Simulation summary

crystal  space group  case  functional  remark  result  experiment
CaC₂-I  #139  -  RPBE  -  calculated E_gap 1.6 eV  -
B1 LaSb  -  under biaxial strain of -3% in the (001) plane  DFT-LDA  -  volume per atom 31 Å³/atom  unstrained LaSb (Fm-3m): volume 33.93 Å³/atom (diffraction)
zinc-blende InP  -  uniaxial [001] strain of +0.75%  GFN1-xTB (tight binding)  -  E_strained − E_unstrained 0.225 meV per atom; σ (uniaxial, tension positive) 0.356 GPa  -
rock-salt PbSe  Fm-3m  -  DFT (PBEsol)  -  shear modulus (VRH average) 29.45 GPa; Hill-averaged Young's modulus 74.70 GPa; C11 135.3 GPa; C12 12.93 GPa; C44 17.18 GPa; ω_max(Γ) of the simulation cell 92.12 cm^-1  shear modulus 25.4 GPa, Young's modulus 64.3 GPa (polycrystal, PECS sintered, resonant ultrasound spectroscopy), C11 123.7 GPa (300 K), C12 19.3 GPa (300 K), C44 15.53 GPa (cubic, single crystal, 298 K)
WGeSi  #107  -  SevenNet-l3i5 (machine-learned potential)  without LO-TO splitting  highest phonon wavenumber at q = 0 (without LO–TO splitting) 411 cm^-1  -
cubic diamond (C)  -  under biaxial strain of -2% in the (001) plane  DFT (PBE)  -  hole conductivity effective mass (directional harmonic mean) 0.334 m_0; E_strained − E_unstrained 17.02 meV per atom; average in-plane normal stress (+ tensile, − compressive) -24.70 GPa  unstrained C (diamond, Fd-3m): hole mass 0.75 m_e (298 K)
zinc-blende MgSe  -  -  PET-OMAD-S (machine-learned potential)  -  energy relative to the rock-salt phase 52.59 meV per atom  -
Co₆WNb  #187  -  DFT (PBEsol)  -  volume per atom 11 Å³/atom  -
BN  P-6m2  -3% biaxial strain in the (0001) plane  DFT-LDA  -  volume per atom 8 Å³/atom  unstrained BN (F-43m): volume 5.91 Å³/atom (diffraction)
Cu3Au-type InPt₃  -  under biaxial strain of -0.5% in the (001) plane  DFT-LDA  -  volume per atom 15 Å³/atom  unstrained InPt3 (Pm-3m): volume 15.86 Å³/atom (diffraction)
GeSiC2  R3m  +2.4% biaxial strain in the (0001) plane, other dimensions held  PBE0@PBE  -  calculated E_gap 1.9 eV  -
VWC₂  #160  -  DFT (PBEsol)  -  orientationally averaged ρλ figure of merit 8.833 10⁻¹⁶ Ω m²; basal-plane ρλ 8.718 10⁻¹⁶ Ω m²; ρλ product along [001] 9.073 10⁻¹⁶ Ω m²; isotropic Poisson ratio (VRH) 0.393; v_L (polycrystal) 5.907 km/s; isotropic aggregate V_S 2.483 km/s  -
cubic AlAs  -  under biaxial strain of -2.25% in the (001) plane  DFT-LDA  -  calculated E_g (direct) 2.199 eV  unstrained AlAs (F-43m): smallest direct gap 3.0 eV (approximate)
RuTiCN  #156  -  DFT (PBE)  -  calculated E_gap 0.0 eV  -
L12 Pd₃La  #221  -  DFT (PBE)  doubtful  DOS near E_F (about ±0.2 eV) 0.254 states/eV per atom  -
wurtzite ZnO  -  uniaxial [0001] strain of -2%  DFT (PBEsol)  -  E_strained − E_unstrained 2.157 meV per atom; σ (uniaxial, tension positive) -2.713 GPa  -
rock-salt SrSe  -  -2.4% strain along the [110] axis, no transverse cell relaxation  revPBE  doubtful  electron band mass 0.40 m_0  -
Sn₂CuPd  #164  -  DFT-LDA  -  DOS near E_F (about ±0.2 eV) 0.335 states/eV per atom; average v_F 10.18 10⁵ m/s  -
KLaTe2  R-3m  -  DFT-LDA  -  hole conductivity effective mass (directional harmonic mean) 0.466 m_0  -
cubic CdF₂  -  -3% strain along the [001] axis, no transverse cell relaxation  DFT (PBE)  -  E_strained − E_unstrained 7.993 meV per atom; σ (uniaxial, tension positive) -5.325 GPa  -
GaYN₂  #115  -  DFT (PBE)  -  lowest optical phonon frequency at Γ (imaginary shown as negative) 160.0 cm^-1; average high-frequency dielectric constant 7.132; mean long-wavelength refractive index 2.671  -
AlRhTaTi  #99  -  DFT (r2SCAN)  -  K_0 169 GPa  -
In  I4/mmm  +2.4% uniaxial strain along [100], other dimensions held  PBE+D3  -  calculated E_gap 0.0 eV  unstrained In (I4/mmm): band gap 0 eV (a metal, no gap)
β-Sn  #141  (001)-plane biaxial strain: +4.5%, cell clamped out of plane  DFT (PBEsol)  without LO-TO splitting  highest phonon wavenumber at q = 0 (without LO–TO splitting) 97 cm^-1  Sn (β-Sn, I41/amd): highest zone-centre phonon 126.6 cm⁻¹ (Γ5 mode, zero-pressure value of fit to pressure data, Raman spectroscopy)